DFT results

We ran DFT-r2SCAN on lithium iridium oxide (Li₂IrO₃) (space group #11) and found that its bulk elastic modulus is 134 GPa. When Li2IrO3 (C2/m) is measured, the bulk modulus is 106 GPa (single crystal, synchrotron single-crystal XRD to 3.8 GPa).

When bismuth aluminum oxide (Bi₁₂AlO₂₀) (space group #197) is calculated with r2SCAN+rVV10, the bulk elastic modulus is 69 GPa.

We ran DFT-r2SCAN on the (010) facet of IrTa₇Nb₇ReO₄₀ (space group #1) and found that its surface energy σ is 0.81 J/m2.

We ran r2SCAN+rVV10 on the (101) facet of PaOI₃ (space group #12) and found that its surface energy σ is 0.14 J/m2.

We ran DFT-r2SCAN on yttrium magnesium hafnium sulfide (Y₂MgHfS₆) (space group #14) and found that its ionisation energy of a hydrogen-like donor is 50.8 meV, its donor Bohr radius is 6.9 Å and its effective static dielectric constant seen by a point charge is 20.3.

When Ti15Sn4MoO40 (space group P1) is calculated with r2SCANh, the net spin moment is 0.03 Bohr magnetons per atom.

We ran revTPSS on W2C (space group P4/nmm) and found that its ΔEf is 0.02 eV atom⁻¹. As measured, W2C (phase not stated) has a formation enthalpy of -6.3 kcal/mol (298 K, combustion calorimetry).

We ran r2SCAN+rVV10 on the (132) facet of ordered BiSe₀.₅S₁.₅ (space group #36) and found that its surface energy σ is 0.48 J/m2.

We ran DFT-HSE06 on enargite-type Cu₃PSe₄ and found that its computed minimum direct band gap is 1.29 eV, its computed fundamental gap including spin–orbit effects is 1.25 eV, its density is 5.36 g/cm^3 and its signed distance to the hull of all other phases (positive above) is -65 meV atom⁻¹. When Cu3PSe4 (Pmn21) is measured, the band gap is 1.35 eV (optical band gap).

We ran DFT-r2SCAN on cubic Laves phase CuBe₂ and found that its volume is 8.8 Å³ per atom.

When potassium gadolinium hafnium oxide (KGdHfO₄) (space group #62) is calculated with DFT-HSE06, the computed minimum direct band gap is 5.63 eV.

When barium indium tungsten oxide (Ba₃In₂WO₉) (space group #164) (ion: H, by: interstitial, directions: 1) is calculated with a search for hops corrected in HSE06 (with a learned potential, which alone relaxed some or all structures), the HSE06 diffusion barrier for interstitial hydrogen along the most favourable path is 0.31 eV.

When KTl₃Zn₂B₄O₁₀ (space group #2) is calculated with DFT-r2SCAN, the volume is 15.3 Å³ per atom.

When cadmium zinc tin oxide (CdZnSn₂O₆) (space group #73) is calculated with DFT-r2SCAN, the volume is 12.4 Å³ per atom.

When the (0001) surface of Zr9Au4C6 (space group R-3m) is calculated with DFT-r2SCAN, the r2SCAN molecular adsorption energy of H₂O is -0.26 eV.

We ran DFT-r2SCAN on the (101) facet of strontium vanadium oxide (SrV₂O₅) (space group #59) and found that its ionisation energy is 3.94 eV.

We ran r2SCAN+U on CuMgTiNbO6 (space group R-3) and found that its computed band-gap energy is 1.26 eV.

We ran DFT-HSE06 on zinc titanium oxide (ZnTiO₃) (space group #12) and found that its volume is 11.1 Å³ per atom.

When SrMn₄(PO₄)₆ (space group #4) is calculated with r2SCAN+U, the bulk elastic modulus is 109 GPa.

When the dilute limit of Cu doping in vanadium carbide (V₃C₂) (space group #63) is calculated with DFT-PBEsol, the solution enthalpy ΔH_sol of copper is 1.59 eV, the solution energy of Cu at the solubility limit is 1.59 eV, the ΔV per Cu atom is 8.4 Å^3 and the enthalpy of solution at saturation relative to that from the pure element is 0.00 eV.

When Sn₂W₈Se₁₁S₁₂ (space group #147) is calculated with DFT-HSE06, the computed band-gap energy is 0.79 eV.

We ran DFT-HSE06 on RbReO3S (space group P21/c) and found that its computed band-gap energy is 3.87 eV.

When ordered In₀.₂₅Al₀.₇₅P (space group #31) is calculated with DFT-r2SCAN, the density is 3.06 g/cm^3, the signed distance to the hull of all other phases (positive above) is 6 meV atom⁻¹ and the atomization energy per atom is 3.99 eV atom⁻¹.

We ran DFT-r2SCAN on Ni₃Al₂ intermetallic (space group #2) and found that its bulk elastic modulus is 184 GPa.

When LiAlSi₇C₈ (space group #8) is calculated with r2SCAN+rVV10, the bulk elastic modulus is 210 GPa.

When calcium vanadium oxide (Ca₂VO₄) (space group #55) is calculated with DFT-HSE06, the computed minimum direct band gap is 3.30 eV, the density is 3.91 g/cm^3 and the signed distance to the hull of all other phases (positive above) is 36 meV atom⁻¹.

We ran DFT-r2SCAN on actinium gallium thorium nitride (AcGaThN₂) (space group #11) and found that its density is 9.86 g/cm^3, its signed distance to the hull of all other phases (positive above) is 237 meV atom⁻¹, its atomization energy per atom is 5.53 eV atom⁻¹ and its electronic density of states at the Fermi level N(EF) is 0.52 per eV per atom.

We ran DFT-r2SCAN on the (011) facet of Be₈BCl₃F₁₆ (space group #44) and found that its surface energy σ is 0.50 J/m2.

When ordered Na₀.₁₂₅Li₁.₈₇₅O (space group #160) is calculated with DFT-r2SCAN, the density is 2.09 g/cm^3 and the atomization energy per atom is 3.89 eV atom⁻¹.

When Mg₈Hg₃Al₂Se₁₂S₂ (space group #115) is calculated with r2SCAN+rVV10, the net spin moment is 0.00 Bohr magnetons per atom.

When niobium palladium telluride (NbPd₃Te) (space group #38) is calculated with DFT-r2SCAN, the computed band-gap energy is 0.00 eV.

When Pt₄Sn intermetallic (space group #65) is calculated with DFT-r2SCAN, the density is 18.54 g/cm^3, the atomization energy per atom is 5.49 eV atom⁻¹ and the electronic density of states at the Fermi level N(EF) is 0.569 per eV per atom.